- fluorite-type NiSi2, -1% uniaxial strain along [110]: PET-MAD-S 1.6 (machine-learned potential) mean atomic volume 12.8 Å3/atom [observed: unstrained NiSi2 (Fm-3m): volume 13.17 Å³/atom (diffraction)]
- CdMgHF3 in No. 63, at 3 GPa: PET-OMat-S (machine-learned potential) mean atomic volume 12.5 Å3/atom
- Gd3CoAu5 in R-3: PBE+U mean atomic volume 21.6 Å3/atom
- Mn2NiS2Se in P3m1, -1% biaxial strain in the (11-20) plane: PET-OMat-S (machine-learned potential) mean atomic volume 15.3 Å3/atom
- kesterite ZnCu2GeSe4, -2.25% biaxial strain in the (001) plane: PET-OMat-S+D3(BJ) (machine-learned potential) mean atomic volume 21.2 Å3/atom [observed: unstrained ZnCu2GeSe4 (I-42m): volume 21.73 Å³/atom (diffraction)]
- VTaO5 in No. 107: DFT-PBE mean atomic volume 17.2 Å3/atom [observed: VTaO5 (Pnma): volume 16.19 Å³/atom (diffraction)]
- ilmenite FeTiO3 in No. 148: PET-OMat-S (machine-learned potential) mean atomic volume 10.9 Å3/atom [observed: volume 10.53 Å³/atom (diffraction)]
- RuCaSrO4 in No. 107: MACE-MPA-0 (machine-learned potential) mean atomic volume 13.4 Å3/atom
- Li3Sb in No. 123: DFT (LDA) mean atomic volume 17.4 Å3/atom [observed: Li3Sb (Fm-3m): volume 17.75 Å³/atom (diffraction)]
- PbGeC2 in No. 115, -2% uniaxial strain along [110]: DFT-PBEsol mean atomic volume 14.7 Å3/atom
- NiNb2Ti5Si8 in No. 6, +2% biaxial strain in the (001) plane: DFT-PBEsol mean atomic volume 14.7 Å3/atom
- V2Ni in No. 225: DFT (LDA) mean atomic volume 13.5 Å3/atom
- AlBN2 in No. 8: rev-vdW-DF2 mean atomic volume 9.4 Å3/atom
- Ti3WHfC5 in No. 160: DFT-PBE mean atomic volume 10.7 Å3/atom
- RuNi in No. 166: DFT-PBEsol mean atomic volume 12.1 Å3/atom
- TiSi2O6 in No. 21: rigid-ion Morse (force field) mean atomic volume 15.5 Å3/atom
- Mo in No. 191: DFT-PBEsol mean atomic volume 15.7 Å3/atom [observed: Mo (Im-3m): volume 15.58 Å³/atom (diffraction)]
- half-Heusler YNiBi in F-43m, -3% biaxial strain in the (001) plane: DFT-PBEsol mean atomic volume 20.8 Å3/atom
- W2Nb5TiC4 in No. 6, +0.8% uniaxial strain along [001]: AM05 mean atomic volume 13.2 Å3/atom
- Si in No. 206: DFT-PBE mean atomic volume 18.5 Å3/atom [observed: volume 18.26 Å³/atom (diffraction)]
- SnGeSiO6 in No. 3: DFT-PBE mean atomic volume 17.8 Å3/atom
- TaHfGeO6 in No. 44: SevenNet-0 (machine-learned potential) mean atomic volume 10.9 Å3/atom
- ordered InP0.5Sb0.5 in No. 156: DFT-r2SCAN mean atomic volume 30.3 Å3/atom
- GeHf3C3Sn in No. 156, at 6 GPa: SevenNet-0 (machine-learned potential) mean atomic volume 17.1 Å3/atom
- InAg3Eu4As4 in No. 187, at 1 GPa: MACE-MPA-0 (machine-learned potential) mean atomic volume 24.5 Å3/atom
- MgZnGe2O6 in R3: r²SCAN+rVV10 mean atomic volume 9.7 Å3/atom
- WHfO4 in No. 7, +3% uniaxial strain along [001]: PET-OMat-S (machine-learned potential) mean atomic volume 11.8 Å3/atom
- InGaAlP3 in P3m1: DFT (LDA) mean atomic volume 21.5 Å3/atom
- γ-ZrH: PET-OMAD-S (machine-learned potential) mean atomic volume 12.7 Å3/atom [observed: volume 13.01 Å³/atom (diffraction)]
- WHfSi4 in No. 65: MACE-MPA-0 (machine-learned potential) mean atomic volume 14.5 Å3/atom
- MoK2Cl3Br3 in No. 160, -2.25% uniaxial strain along [0001]: PET-OMat-S (machine-learned potential) mean atomic volume 30.7 Å3/atom
- CoWSi2 in No. 123: MACE-MPA-0 (machine-learned potential) mean atomic volume 12.1 Å3/atom